Calculated properties

rhombohedral KAuBrI (#160) (pressure: 1.5 GPa) was studied in HSE06 hybrid DFT, where its calculated band gap equals 0.72 eV.
hexagonal InGaS2 (#187) (+1.5% strain applied along the [0001] axis) was studied in SevenNet-l3i5+D3(BJ) (machine-learned potential), where its volume equals 24.3 Å³/atom.
Within PET-OMat-S (machine-learned potential), hexagonal IrCu (#187) is found to have a lowest optical phonon at the zone centre (negative if imaginary) of 95.05 cm⁻¹.
monoclinic TaMo3S7Te (#8) was studied in r²SCAN+D3(BJ), where its volume equals 19.2 Å³/atom.
Within DFT (PBE), Eu2STe (P4/mmm) (remark: doubtful) is found to have a density of states within about 0.2 eV of the Fermi level of 0.594 states/eV per atom and a spin polarisation near the Fermi level of 85.27 %.
Within DFT (PBEsol), L11 NiCu (-1.2% (0001) biaxial strain) is found to have a volume of 10.7 Å³/atom.
Within DFT (PBE), hexagonal Co4GePb (#187) is found to have a density of states within about 0.2 eV of the Fermi level of 1.692 states/eV per atom and a spin polarisation near the Fermi level of -61.97 %.
Ag3Ti3CrO8 (R-3m) was studied in PBE+U, where its magnetic moment equals 0.20 μB/atom.
ScI3O9 (P63) was studied in HSE03, where its calculated band gap equals 4.43 eV. When ScI3O9 (P63) is measured, the band gap is 4.52 eV (UV-vis-NIR optical absorption edge).
CaCd2P2 (P-3m1) (+1.6% uniaxial strain along [11-20], other dimensions held) was studied in HSE06@PBE, where its calculated smallest direct gap equals 1.589 eV. In the lab, unstrained CaCd2P2 (P-3m1) shows a band gap of 1.58 eV (powder, photoluminescence).
trigonal Cd2HgZnS4 (#156) (ordered, space group P3m1, 30% unlike pairs) was studied in Stillinger-Weber (force field), where its shear modulus (Hill average) equals 35.31 GPa, its Young's modulus (Hill average) equals 91.19 GPa, its elastic constant C11 equals 124.5 GPa, its elastic constant C12 equals 48.63 GPa, its elastic constant C13 equals 45.43 GPa and its elastic constant C33 equals 127.6 GPa.
TiVO4 (I-4m2) (-3.6% uniaxial strain along [001], other dimensions held) was studied in DFT (PBE), where its magnetic moment equals 0.16 μB/atom.